Computed values

compound  space group  case  theory  remark  result  experiment
orthorhombic Cd₂TiSe₂S₂  #42  at the lattice parameters of Cd₂SnSe₂S₂  HSE06  -  theoretical direct band gap 2.548 eV  -
rhombohedral ordered MgAl₀.₅In₁.₅O₄  #166  -  TASK  -  theoretical direct band gap 4.054 eV  -
monoclinic ordered AuAlSe₀.₅S₁.₅  #8  at the lattice parameters of Au₂Ga₂SeS₃  SCAN  -  theoretical direct band gap 2.548 eV  -
BaAgSi2P3  P21/m  -  r²SCAN  -  theoretical direct band gap 1.970 eV  -
B20 RuGe  P213  +2% uniaxial strain along [111]  evGW@r2SCAN  doubtful  theoretical direct band gap 0.422 eV  unstrained RuGe (B20 cubic, P213): band gap = 0.15 eV (ceramic, electrical resistivity)
Cd2Zn3S2Se3  R3m  -  HSE06  -  theoretical direct band gap 1.771 eV  -
CaWO4  I41/a  -  rev-vdW-DF2  -  theoretical direct band gap 4.093 eV  -
orthorhombic Mg₂CdO₃  #47  -  mBJ  -  theoretical direct band gap 3.505 eV  -
orthorhombic LaSc₂In₂N₅  #44  at the lattice parameters of YSc₂In₂N₅  HISS+SOC  -  theoretical direct band gap 2.377 eV  -
In2SnF4  I4/mmm  -  HSE06  -  theoretical direct band gap 2.769 eV  -
rhombohedral ordered Cs₀.₅K₀.₅Br₀.₅I₀.₅  #160  -  r²SCAN  -  theoretical direct band gap 4.394 eV  -
Pb3HgS2Te2  P3m1  -  HSE06  -  theoretical direct band gap 1.373 eV; harmonic average of the effective mass of holes over crystal directions 0.952 m0  -